Simulation summary

## N2 O1 Ti2 Zr1 (space group I4mm)
RPBE results
volume: 10.9 Å³ per atom

## γ-copper(I) iodide (space group F-43m), -2% biaxial strain parallel to (111)
PET-MAD-S 1.6 (machine-learned potential) results
volume: 26.5 Å³ per atom
lab value: unstrained CuI (F-43m): volume = 27.74 Å³/atom (diffraction)

## Ba1 Cd1 F1 P1 (space group P4/nmm)
optB88-vdW results
volume: 23.2 Å³ per atom

## cubic perovskite cesium cadmium fluoride (space group Pm-3m)
GGA-PBE results
volume: 18.9 Å³ per atom

## Ga1 Ge11 (space group Cm)
GGA-PBEsol results
volume: 18.3 Å³ per atom

## As1 Ga1 In2 P2 (space group Imm2), -0.75% biaxial strain parallel to (001)
WC results
volume: 24.3 Å³ per atom

## Au1 Cl6 Cs1 In1 Rb1 (space group F-43m)
GGA-PBEsol results
volume: 27.8 Å³ per atom

## Al4 As3 Ga2 Sb3 (space group Cm)
GGA-PBEsol results
volume: 25.8 Å³ per atom

## Bi1 La1 O6 Ti2 (space group R32)
GGA-PBEsol results
volume: 12.0 Å³ per atom

## cubic barium chloride, +1.5% [001] uniaxial strain
PBE+D3(BJ) results
volume: 32.7 Å³ per atom
lab value: unstrained BaCl2 (Fm-3m): volume = 32.95 Å³/atom (diffraction)

## TaWSSe3 (space group P3m1), -2.4% biaxial strain in the (11-20) plane
rev-vdW-DF2 results
volume: 20.1 Å³ per atom

## Al6 Cu3 Ir1 Ru4 (space group Amm2), +0.5% biaxial strain parallel to (001)
PET-MAD-S 1.6 (machine-learned potential) results
volume: 13.2 Å³ per atom

## Al1 Hf4 N3 (space group P6_3/mmc), -1% biaxial strain parallel to (0001)
GGA-PBEsol results
volume: 13.2 Å³ per atom

## As1 B1 C2 (space group Pmm2), -1% biaxial strain parallel to (100)
GGA-PBEsol results
volume: 9.0 Å³ per atom

## corundum-type indium oxide (space group R-3c)
GGA-PBEsol results
volume: 12.8 Å³ per atom
lab value: volume = 12.61 Å³/atom (diffraction)

## cubic strontium zirconate (space group Pm-3m)
SCAN results
volume: 14.2 Å³ per atom
lab value: SrZrO3 (Pnma): volume = 13.79 Å³/atom (diffraction)